Calculated properties

1. CdIn₂SiN₄ (I-42m, tetragonal): HSE06 atomic volume 13.5 Å³/atom
2. In3BN3P (P3m1), +1% biaxial strain in the (11-20) plane: optB88-vdW atomic volume 15.6 Å³/atom
3. La₂AgAu (R-3m, rhombohedral): HSE06 formation energy from the elements -0.37 eV atom⁻¹
4. Cs₂TaSCl₅ (I4mm, tetragonal): PBEsol+SOC computed E_gap 2.20 eV
5. ordered AuTlI₁.₅Br₂.₅ (P1, triclinic), -1.5% equibiaxial strain in (001): r2SCAN+rVV10 atomic volume 34.0 Å³/atom
6. Zr₃AuAl₃Si₂ (P-62m, hexagonal): vdW-DF3-opt1 atomic volume 17.3 Å³/atom
7. ordered ScBr₂I₀.₅Cl₀.₅ (Cm, monoclinic): MACE-MPA-0+D3(BJ) (machine-learned potential) (remark: without LO-TO splitting) maximum zone-center phonon frequency (no LO-TO splitting) 305 cm^-1
8. Pt2Mo-type VNi₂ (Immm, orthorhombic), +0.8% equibiaxial strain in (010): HSE06 near-Fermi-level density of states (DOS, window half-width ≈ 0.2 eV) 0.611 states/eV per atom, mean carrier speed at the Fermi energy 4.922 10⁵ m/s, strain energy per atom 0.941 meV atom⁻¹, mean in-plane stress σ_∥ (positive = tensile) 1.722 GPa
9. monoclinic tungsten(VI) oxide (P2₁/c, monoclinic), pressurized to 5 GPa: HSE06 (remark: without LO-TO splitting) maximum zone-center phonon frequency (no LO-TO splitting) 1110 cm^-1
10. Sr2Au3Ge (R-3m): HSE06 formation energy from the elements -0.52 eV atom⁻¹
11. Ca₂PdPt₃ (R-3m, rhombohedral): HSE06 atomic volume 18.8 Å³/atom
12. ScCo₂Sn (Fm-3m, cubic): r2SCAN near-Fermi-level density of states (DOS, window half-width ≈ 0.2 eV) 0.441 states/eV per atom, mean carrier speed at the Fermi energy 4.163 10⁵ m/s, spin polarization around the Fermi energy 22.16 %, highest spin magnetic moment among all atomic sites 0.905 Bohr magnetons; vs expt.: ordered moment 0.55 μB (for Co, magnetization at 5 K)
13. Mg3CuS3Se (Cm): PBEsol atomic volume 21.9 Å³/atom
14. Sr2AuGa3 (P-6m2): PBEsol atomic volume 24.7 Å³/atom
15. As₂CuO₄ (P4/ncc, tetragonal): SevenNet-0 (machine-learned potential) (remark: not the ground state) formation energy from the elements -0.99 eV atom⁻¹
16. PbSnSe2 (Cm): revTPSS computed E_gap 0.48 eV
17. Hg₂ZnSeTe₂ (Imm2, orthorhombic), [100] axis strained uniaxially by -1.2%: Stillinger-Weber (force field) minimum optical phonon frequency ω_min at the Γ point (imaginary modes negative) 46.83 cm^-1
18. ordered Mo₂Sn₀.₅Ge₀.₅C (P-6m2, hexagonal): PET-MAD-S 1.6 (machine-learned potential) compression modulus 186 GPa
19. Mo₃Mn₃Ir₃SiGe₂ (Imm2, orthorhombic): r2SCAN (remark: doubtful) mass density 12.03 g/cm^3, mean nearest-neighbor separation 2.597 Å, unit-cell parameter a 4.275 Å, b-axis lattice constant 12.83 Å, unit-cell parameter c 6.054 Å, average bond length from Si to its 8 closest atoms 2.592 Å
20. akimotoite (MgSiO3) (R-3): r2SCAN (remark: without LO-TO splitting) maximum zone-center phonon frequency (no LO-TO splitting) 797 cm^-1; vs expt.: highest zone-centre phonon 802 cm⁻¹ (powder, 293 K, Raman spectroscopy)
21. Nb₂PdC (R-3m, rhombohedral): RPA@r2SCAN formation energy from the elements -0.48 eV atom⁻¹
22. ZnTlAlSe3Te (P1): PBEsol minimum optical phonon frequency ω_min at the Γ point (imaginary modes negative) 54.23 cm^-1
23. scandium sesquisulfide (P2₁/m, monoclinic): vdW-DF2 atomic volume 23.0 Å³/atom
24. ordered CaS₀.₅Te₀.₅ (P4/mmm, tetragonal): PBEsol minimum optical phonon frequency ω_min at the Γ point (imaginary modes negative) 67.12 cm^-1